Calculated properties

ScMnPd6 (space group P4/mmm, tetragonal)
functional: DFT-LDA
remark: without LO-TO splitting
highest-frequency Γ mode without LO–TO splitting: 232 cm-1

4H-Ge, under uniaxial strain of +3% in the [0001] direction
functional: SOGGA
V/N: 23.0 Å^3/atom
observed: unstrained Ge (Fd-3m): volume = 22.64 Å³/atom (298 K, diffraction)